First-principles data

When a Te vacancy defect in wurtzite zinc telluride (space group P63mc, hexagonal) (at the defect's most favorable μ limit) is calculated with r2SCAN+rVV10 with HSE06 band edges (remark: further charges may be stable), the formation energy with Fermi level at valence band top (charge +2) is 0.93 eV, the formation energy with Fermi level at valence band top (charge +1) is 2.13 eV, the formation energy with Fermi level at valence band top (charge 0) is 2.45 eV, the formation energy with Fermi level at valence band top (charge -1) is 4.01 eV and the formation energy with Fermi level at valence band top (charge -2) is 5.37 eV.
When the (100) surface of InSe (space group Pnnm) (ending in Se over In and Se, from the bulk band edges) is calculated with r2SCAN+rVV10, the electron affinity is 5.6 eV. Experimentally, InSe (layered, R3m) has an electron affinity of 4.45 eV (few layers).